First-principles data

Crystal & Symmetry & Case & Method & Result & experimental value \\
\hline
BiSbS3 & Immm & under an applied pressure of 4 GPa & DFT (r2SCAN) & mean density of states in a window of roughly ±0.2 eV centred on EF 0.281 states/eV per atom & - \\
β-quartz SiO2 & - & - & DFT (PBEsol) & theoretical band gap 5.48 eV & SiO2 (quartz, P3121): band gap = 9.0 eV (approximate) \\
Ag3Sb & Pmm2 & - & PET-OMat-S (machine-learned potential) & wavenumber of the lowest-lying optical phonon at the Brillouin zone centre (negative if imaginary) 47.37 cm^-1 & - \\
CdMnCl4 & - & free-standing 2D crystal & hybrid DFT (HSE06) & theoretical band gap 4.68 eV & - \\
vacancy-ordered double perovskite Rb2SnBr6 & Fm-3m & at 2 GPa & HSE06@PBE & theoretical band gap 1.91 eV & - \\
cubic perovskite PbZrO3 & - & - & DFT (r2SCAN) & V/N 14.4 Å^3/atom & PbZrO3 (Pbam): volume = 14.27 Å³/atom (100 K, diffraction) \\
Ta2WRu9 & P4/mmm & (001)-plane biaxial strain: +0.5% & DFT (PBEsol) & a-axis lattice constant 3.858 Å; lattice constant c 11.49 Å; ρ_calc 14.13 g/cm^3; mean NN distance 2.701 Å; minimum first-shell distance around W 2.685 Å; longest W–X distance (X = first-shell neighbor) 2.728 Å & - \\
ordered In0.75Al0.25Sb & R3m & - & DFT (PBEsol) & a-axis lattice constant 4.551 Å; lattice constant c 89.03 Å; ρ_calc 5.356 g/cm^3; mean NN distance 2.761 Å; minimum first-shell distance around Sb 2.668 Å; longest Sb–X distance (X = first-shell neighbor) 2.830 Å & - \\